According to PET-OMAD-S (machine-learned potential), PdIr3GeSi (Pmma) has an average volume per atom of 14.1 Å^3/atom.
At the MACE-MPA-0 (machine-learned potential) level, VMn3O8 (Pmmm) (+1.5% biaxial strain in the (010) plane) shows an average volume per atom of 10.3 Å^3/atom.
Experiment gives HfSiO4 (I41/amd) a volume of 10.73 Å³/atom (diffraction). At the MACE-MPA-0 (machine-learned potential) level, hafnium silicate (F-43m) shows an average volume per atom of 23.4 Å^3/atom.
At the DFT-PBE level, ordered Hf0.5Ti0.5S2 (Pmmn) shows an average volume per atom of 23.6 Å^3/atom.
According to PET-OMAD-S (machine-learned potential), WTaCSi (R3m) has an average volume per atom of 13.2 Å^3/atom.
According to SCAN, the indium gallium aluminum antimonide In2GaAlSb4 (P-4m2) has an average volume per atom of 31.8 Å^3/atom.
According to rev-vdW-DF2, In2B3As5 (Fmm2) (at 0.5 GPa) has an average volume per atom of 19.1 Å^3/atom.
According to PET-OMat-S+D3(BJ) (machine-learned potential), LiSbSe2 (I4_1/amd) (-0.75% biaxial strain in the (100) plane) has an average volume per atom of 21.7 Å^3/atom.
At the MACE-MPA-0 (machine-learned potential) level, the platinum palladium nickel silicide Pt2PdNiSi4 (Pm) shows an average volume per atom of 14.3 Å^3/atom.
At the DFT (LDA) level, HfZrO4 (Pc) (-1% biaxial strain in the (100) plane) shows an average volume per atom of 11.1 Å^3/atom.
Experimentally, unstrained AgBiS2 (P-3m1) has a volume of 22.79 Å³/atom (diffraction). At the CHGNet 0.3.0+D3(BJ) (machine-learned potential) level, AgBiS2 (R-3m) (+1.2% uniaxial strain along [11-20]) shows an average volume per atom of 21.3 Å^3/atom.
According to DFT-PBE, the lead hafnium titanium oxide Pb2HfTiO6 (Pmm2) (+1.2% biaxial strain in the (100) plane) has an average volume per atom of 14.2 Å^3/atom.
At the PET-OMat-S (machine-learned potential) level, intermetallic Zr2Ti2CoPt (C2/m) (-2% biaxial strain in the (100) plane) shows an average volume per atom of 16.8 Å^3/atom.
At the DFT-PBE level, LiMoP2O8 (P2_1/c) shows an average volume per atom of 12.5 Å^3/atom.
Experiment gives Ni3Fe (Pm-3m) at ambient pressure a volume of 11.14 Å³/atom (diffraction). According to EAM (force field), L12 Ni3Fe (Pm-3m) (at 7.5 GPa) has an average volume per atom of 10.1 Å^3/atom.
At the PET-OMAD-S (machine-learned potential) level, the rubidium copper titanium nitride RbCuTiN2 (P-4m2) shows an average volume per atom of 16.3 Å^3/atom.
According to DFT-PBEsol, the scandium aluminum niobium oxide ScAlNb2O8 (C222) (+1.2% biaxial strain in the (010) plane) has an average volume per atom of 12.3 Å^3/atom.
At the DFT-r2SCAN level, the titanium vanadium phosphide TiVP2 (Imm2) (+0.8% biaxial strain in the (010) plane) shows an average volume per atom of 14.5 Å^3/atom.
According to PET-OMat-S (machine-learned potential), the gallium aluminum phosphide Ga5AlP6 (P3m1) has an average volume per atom of 20.9 Å^3/atom.
At the MS2 level, CsCl-type cobalt aluminide shows an average volume per atom of 11.3 Å^3/atom.
According to AM05, the tin aluminum hafnium oxide SnAl2HfO6 (P4/mmm) (at 2 GPa) has an average volume per atom of 9.9 Å^3/atom.
At the DFT-PBEsol level, the gold scandium titanium oxide AuScTi2O6 (Pmm2) shows an average volume per atom of 11.9 Å^3/atom.
In experiments on unstrained Mo2N (I41/amd), the volume is 11.76 Å³/atom (diffraction). According to CHGNet 0.3.0 (machine-learned potential), Mo2N (I41/amd) (-1% uniaxial strain along [001]) has an average volume per atom of 12.2 Å^3/atom.
At the DFT-PBEsol level, Na2ScBiSb (P4/nmm) (+0.8% biaxial strain in the (001) plane) shows an average volume per atom of 30.7 Å^3/atom.